1. YRh4Ga2Al [R-3m, #166], neutral vacant Y site, 32-atom cell, from the pure elements: r²SCAN defect formation enthalpy ΔHf 3.05 eV
2. V5S8 [C2/m, #12], Nb atom occupying a vanadium lattice site (site 3 of 3), 1 in 10: GGA-PBEsol near-Fermi-level density of states (DOS, window half-width ≈ 0.4 eV) 0.628 states/eV per atom, spin polarization near the Fermi level 19.31 %, net spin magnetisation per cell 2.743 μ_B, largest on-site spin moment 1.411 μ_B
3. Mg3La2Pd2 [C2/m], (100) surface, 4.8 Å film: GGA-PBEsol specific surface energy 1.06 J/m²
4. ZrTiAg [P4/nmm, #129]: LDA near-Fermi-level density of states (DOS, window half-width ≈ 0.2 eV) 0.846 states/eV per atom
5. Hf2Pt3S7Se3 [Cm, #8], nanosheet, 2 layers: r2SCAN+D3(BJ) directionally averaged hole effective mass (harmonic mean) 0.259 m₀
6. pyrochlore Gd2Sn2O7, Hf atom occupying a Gd lattice site, 1 in 8: HSE calculated width of the largest electronic gap close to EF 4.132 eV, calculated energy of the lowest unoccupied state relative to the highest occupied state 0.000 eV [expt.: undoped Gd2Sn2O7 (Fd-3m): band gap = 4.9 eV (experimental value quoted from Pei et al.)]
7. Mg3SnSTe2Se [Cm, #8]: GGA-PBEsol formation energy -0.84 eV per atom
8. (110)-oriented Nb8Mo surface [I4/mmm, #139], 13.8 Å film: HSE work function Φ 4.66 eV
9. CuCNS [P6_3mc, #186], Sb atom occupying a Cu lattice site, 1 in 8: r²SCAN substitution energy 2.89 eV
10. MgCd2STe2 [Immm, #71]: r²SCAN near-Fermi-level density of states (DOS, window half-width ≈ 0.4 eV) 0.171 states/eV per atom
11. NbW [Amm2, #38]: GGA-PBEsol (remark: doubtful) near-Fermi-level density of states (DOS, window half-width ≈ 0.2 eV) 0.677 states/eV per atom
12. CrRu2 [Pnma]: OFR2 near-Fermi-level density of states (DOS, window half-width ≈ 0.4 eV) 0.856 states/eV per atom